Computed values

formula, symmetry, case, method, result, lab value
CuSi, Immm, -, HSEsol, volume 13.7 Å³/atom, -
MoMgZn2, P4/mmm, -, HSE12s, density of states within about 0.2 eV of the Fermi level 0.430 states/eV per atom; mean Fermi velocity 5.533 10⁵ m/s, -
Ca2MgPd2, Immm, +1.6% biaxial strain parallel to (001), AM05, density of states within about 0.2 eV of the Fermi level 0.425 states/eV per atom, -
NaAuF4, I4/mcm, -, DFT (LDA), calculated band gap 1.97 eV, -
BeCu2SnTe4, I-4, -, DFT-r2SCAN, formation energy -0.24 eV/atom, -
Ga6ScAlO12, R-3, -, MACE-MPA-0 (machine-learned potential), elastic constant C44 88.40 GPa; highest zone-centre vibration of the computed cell 687.0 cm⁻¹; Poisson's ratio (Hill average) 0.333; longitudinal speed of sound in a polycrystal 7.044 km/s; transverse speed of sound in a polycrystal 3.523 km/s; elastic Debye temperature 539.6 K, -
Heusler TaRu2Al, Fm-3m, -, BLYP, formation energy -0.73 eV/atom, -
YLuCo2C2, Fmmm, -, DFT-PBEsol, formation energy -0.37 eV/atom, -
Ba2Bi2O2Se3, C2/m, -, DFT-HSE06, calculated band gap 1.92 eV, -
Heusler Co2MnGa, -, -2% biaxial strain parallel to (111), DFT-HSE06, magnetic moment 1.84 μB/atom, "unstrained Co2MnGa (L21 full Heusler (Cu2MnAl type), Fm-3m): saturation moment per atom = 1.012 μB (magnetometry)"
CuGaSe2, P-4m2, -, SevenNet-l3i5 (machine-learned potential), formation energy -0.48 eV/atom, "CuGaSe2 (I-42d): formation enthalpy = -316.6 kJ/mol, or -0.8203 eV/atom"
Li3MgSc4Pt4, P-1, -, DFT-r2SCAN, volume 17.4 Å³/atom, -